Crystal, Space group, Case, Functional, Result, measured
Tl3CoCl5, I4/mcm, -, DFT-r2SCAN, lattice constant a 8.382 Å; lattice constant c 14.49 Å, "a = 8.431, c = 14.497 Å (diffraction)"
I10NiY6, #2, "tellurium-for-iodine substitution (site 2 of 5), x_Te = 5%", DFT-HSE06, lattice constant a 7.646 Å; lattice constant b 9.639 Å; lattice constant c 9.643 Å; mean distance from the doped site to its 3 nearest neighbours 3.017 Å; change in volume per atom -0.230 %, -
Al3Ru2, #139, "arsenic-for-ruthenium substitution, x_As = 10%", DFT-r2SCAN, lattice constant a 3.117 Å; lattice constant c 14.21 Å; mean distance from the doped site to its 14 nearest neighbours 2.863 Å; change in volume per atom 2.116 %, -
Br3SnTl, #161, "mercury-for-thallium substitution, on 1 of 6 sublattice sites", DFT-PBEsol, lattice constant a 7.896 Å; lattice constant c 19.64 Å; mean distance from the doped site to its 6 nearest neighbours 3.695 Å; change in volume per atom -2.257 %, -
Ge2Se3Sn2Te, #6, "bismuth-for-tellurium substitution (3-fold site), on 1 of 4 sublattice sites", r2SCAN+rVV10, lattice constant a 9.211 Å; lattice constant b 4.037 Å; lattice constant c 11.41 Å; mean distance from the doped site to its 3 nearest neighbours 2.814 Å; change in volume per atom -0.675 %, -
B2 CuPd, #221, "magnesium-for-palladium substitution, x_Mg = 25%", DFT-r2SCAN, lattice constant a 2.993 Å; mean distance from the doped site to its 8 nearest neighbours 2.592 Å; change in volume per atom 1.351 %, -
1T-VSe2, P-3m1, "Sc substituting for V, 1 in 9", r2SCAN+D3(BJ), lattice constant a 3.446 Å; lattice constant c 6.019 Å; mean distance from the doped site to its 6 nearest neighbours 2.605 Å; change in volume per atom 1.695 %, -
GeSe3Sr, #12, -, DFT-r2SCAN, lattice constant a 12.35 Å; lattice constant b 9.468 Å; lattice constant c 4.845 Å, -
Ag4AuIn7, #38, -, DFT-r2SCAN, lattice constant a 5.712 Å; lattice constant b 9.970 Å; lattice constant c 9.305 Å, -
Co3FeNi3Pt, #166, "aluminum-for-iron substitution, on 1 of 4 sublattice sites", DFT-r2SCAN, lattice constant a 5.055 Å; lattice constant c 12.50 Å; mean distance from the doped site to its 12 nearest neighbours 2.557 Å; change in volume per atom 0.171 %, -
CrHfPt6, #123, -, DFT-r2SCAN, lattice constant a 3.957 Å; lattice constant c 7.923 Å, -
Ta2V3Ni, R-3m, "Mo substituting for Ta, 1 in 8", DFT-PBEsol, lattice constant a 4.848 Å; lattice constant c 12.37 Å; mean distance from the doped site to its 16 nearest neighbours 2.903 Å; change in volume per atom -0.718 %, -
Ca3Cu4, R-3, -, DFT-PBEsol, lattice constant a 13.55 Å; lattice constant c 5.325 Å, -
NbNi4Rh, #216, "chromium-for-niobium substitution, on 1 of 4 sublattice sites", DFT-r2SCAN, lattice constant a 6.597 Å; mean distance from the doped site to its 16 nearest neighbours 2.765 Å; change in volume per atom -0.038 %, -
wakefieldite (yttrium vanadate), -, "dysprosium-for-yttrium substitution, on 1 of 6 sublattice sites", DFT-PBEsol, lattice constant a 7.109 Å; lattice constant c 6.241 Å; mean distance from the doped site to its 8 nearest neighbours 2.357 Å; change in volume per atom 0.044 %, -
rock-salt MgSe, Fm-3m, "Ti substituting for Mg, 1 in 16", DFT-r2SCAN, lattice constant a 5.462 Å; mean distance from the doped site to its 6 nearest neighbours 2.727 Å; change in volume per atom -0.120 %, -